PET-OMat-S (machine-learned potential) run on NbCo2Ga (P4/mmm) finished: V/N = 13.1 Å^3/atom [experiment: NbCo2Ga (Fm-3m): volume = 13.17 Å³/atom (diffraction)]
PBE run on Al2N3Sc (#156) finished: V/N = 12.0 Å^3/atom
LDA run on As2Pd2Sr (#139), P = 2 GPa finished: V/N = 18.6 Å^3/atom
LDA run on α-tin(II) oxide, under biaxial strain of +1.6% in the (100) plane finished: V/N = 16.9 Å^3/atom [experiment: unstrained SnO (P4/nmm): volume = 17.46 Å³/atom (diffraction)]
PBEsol run on AgLiS2 (#58) finished: unit-cell parameter a = 6.082 Å, b lattice parameter = 6.659 Å, c = 3.548 Å, mass per unit volume = 4.135 g/cm³, mean nearest-neighbor separation = 2.438 Å, shortest center-to-vertex distance in the Ag coordination polyhedron = 2.389 Å
PBE+U run on MnO5Se2 (#15) finished: unit-cell parameter a = 8.175 Å, b lattice parameter = 11.06 Å, c = 6.004 Å, cell angle beta (conventional cell) = 116.3 degrees
PBEsol run on NbO5V (#8), under biaxial strain of -2.4% in the (001) plane finished: theoretical Eg^dir = 2.012 eV
SevenNet-0 (machine-learned potential) run on alpha-trisilicon tetranitride (#159), -1% uniaxial strain parallel to [1-100] finished: strain energy Es = 1.079 meV per atom, uniaxial stress (tension positive) = -3.217 GPa